When V3Mo3Sn2 [R32] is calculated with HSEsol, the calculated energy gap is 0.00 eV.
When L12 CrPd3 is calculated with SCAN+rVV10 (remark: not the ground state), the calculated energy gap is 0.00 eV.
We ran HSE06 on LuTaGe4 [Amm2] and found that its calculated energy gap is 0.00 eV.
We ran HSE06 on CsRbC2N2 [Pmm2] and found that its calculated energy gap is 6.61 eV.
When La4ZrPb3O4 [I4mm] is calculated with GGA-PBEsol, the calculated energy gap is 0.00 eV.
When Ca2CuSi [Fm-3m] (on the lattice of Ca2AgSi) is calculated with HSE06, the calculated energy gap is 0.00 eV.
We ran HSE06 on CsNS3 [R3m] (on the lattice of FrNS3) and found that its calculated energy gap is 0.90 eV.
As measured, RuAl2 (Fddd) has a band gap of 0.3 eV (polycrystal, 95% dense, Arrhenius fit of resistivity above 500 K). When RuAl2 [Fm-3m] is calculated with LDA, the calculated energy gap is 0.00 eV.
We ran WC on NaCaAt3 [P63/mmc] (at 3 GPa) and found that its calculated energy gap is 1.43 eV.
When CaPdRhGe2 [I-4m2] is calculated with HSE06, the calculated energy gap is 0.00 eV.
We ran HSE06 on FeCo4 [R-3m] (at the lattice parameters of IrCo4) and found that its calculated energy gap is 0.00 eV.
We ran r²SCAN on Sc5TiW2Zn4 [I4mm] and found that its calculated energy gap is 0.00 eV.
When Li2CdSiSe4 [I-4] is calculated with HSE06, the calculated energy gap is 3.44 eV.
Experimentally, AlAs (F-43m) has a band gap of 2.16 eV (298 K). When rock salt AlAs [Fm-3m] is calculated with r²SCAN, the calculated energy gap is 0.00 eV.
Experimentally, unstrained TeO2 (α, P41212) has an optical gap of 3.75 eV. When γ-TeO2 (-3.6% strain along the [100] axis, no transverse cell relaxation) is calculated with r²SCAN, the calculated energy gap is 3.49 eV.
We ran RS-DDH+SOC on BiRhBr6 [C2] and found that its calculated energy gap is 2.59 eV.